First-principles data

When tantalum replacing molybdenum in Nb2Mo2O11 (R-3m) (on 1 of 4 sublattice sites) is calculated with r2SCANh, the calculated largest energy gap near the Fermi level is 2.393 eV, the total magnetization of the cell is 1 μB and the maximum site-projected spin moment is 0.492 μB.
We ran PBEsol0 on a neutral single vacancy (site 4 of 4) in M-carbon (C) (C2/m) (supercell size: 32 atoms) (remark: doubtful) and found that its calculated largest energy gap near the Fermi level is 2.205 eV. Experiment gives undoped C (diamond, Fd-3m) a band gap of 5.4 eV (300 K).
We ran r2SCAN on platinum replacing copper in CaScCuSe3 (Cmcm) (on 1 of 6 sublattice sites) and found that its calculated largest energy gap near the Fermi level is 0.911 eV and its calculated electronic gap between occupied and empty levels is 0.000 eV.
When C substituting for O (2-fold site) in CuSiO3 (Pmma) (1 in 24) is calculated with r2SCAN0 (remark: not the ground state; doubtful: a hybrid seldom loses a moment, so this one has probably kept a false state from its start), the calculated largest energy gap near the Fermi level is 1.958 eV, the calculated electronic gap between occupied and empty levels is 1.958 eV, the total magnetization of the cell is 0.000 μB and the maximum site-projected spin moment is 0.816 μB. In the lab, undoped CuSiO3 (dehydrated dioptase, R-3) shows a band gap of 3.52 eV (powder, 300 K, UV-VIS reflectance).
We ran optPBE-vdW on potassium replacing barium (10-fold site) in BaS3 (P21212) (on 1 of 8 sublattice sites) and found that its calculated largest energy gap near the Fermi level is 0.876 eV and its calculated electronic gap between occupied and empty levels is 0.000 eV. As measured, BaS3 (P-421m) has a band gap of 2.51 eV (nanostructure, diffuse reflectance).
When a neutral H interstitial in WMo3S6Se2 (Imm2) (24-atom cell) is calculated with HSE06+D3(BJ) (remark: doubtful), the calculated largest energy gap near the Fermi level is 0.879 eV, the total magnetization of the cell is 0.500 μB and the maximum site-projected spin moment is 0.161 μB.
We ran DSH on HP3-SiS2 and found that its calculated largest energy gap near the Fermi level is 5.005 eV and its calculated electronic gap between occupied and empty levels is 5.005 eV.
When a neutral Sn vacancy (site 5 of 5) in Sn7ZnO8 (Amm2) (32-atom cell) is calculated with HISS, the calculated largest energy gap near the Fermi level is 1.399 eV and the calculated electronic gap between occupied and empty levels is 0.258 eV.
When Mg3Al2Se6 (R3) is calculated with HSEsol, the calculated largest energy gap near the Fermi level is 3.031 eV and the calculated electronic gap between occupied and empty levels is 3.031 eV.
We ran r2SCANh on antimony replacing osmium in OsCl4 (Cmmm) (on 1 of 6 sublattice sites) (remark: doubtful: the moment doesn't fit the electron count, so bands are partly filled on this k-mesh) and found that its calculated largest energy gap near the Fermi level is 0.701 eV, its calculated electronic gap between occupied and empty levels is 0.000 eV, its total magnetization of the cell is 2 μB and its maximum site-projected spin moment is 1.262 μB.
When Zr substituting for Cu in delafossite CuAlO2 (R-3m) (1 in 16) is calculated with PBEsol (remark: doubtful: the moment doesn't fit the electron count, so bands are partly filled on this k-mesh), the calculated largest energy gap near the Fermi level is 1.206 eV and the calculated electronic gap between occupied and empty levels is 0.000 eV.
We ran r2SCAN on indium replacing strontium in alpha-SrTa2O6 (on 1 of 4 sublattice sites) and found that its calculated largest energy gap near the Fermi level is 2.205 eV and its calculated electronic gap between occupied and empty levels is 0.184 eV. When undoped SrTa2O6 (Pnma) is measured, the band gap is 4.4 eV (powder, diffuse-reflection absorption spectroscopy).